Calculated properties

MACE-MPA-0 (machine-learned potential) predicts that L12 Fe3Pt (under biaxial strain of -2.4% in the (110) plane) has a volume of 12.8 Å³ per atom. As measured, unstrained Fe3Pt (Pm-3m) has a volume of 12.97 Å³/atom (diffraction).

rVV10 predicts that Zr3S2Se4 (R3) (-2% uniaxial strain along [0001]) has a volume of 24.7 Å³ per atom.

EAM (force field) gives Ti2MoCu (No. 123) (remark: doubtful: it relaxed to a cell whose proportions differ from the given one's by over 8%) a volume of 15.8 Å³ per atom.

SevenNet-0+D3(BJ) (machine-learned potential) predicts that Ba2AsTaO6 (No. 225) has a volume of 14.4 Å³ per atom.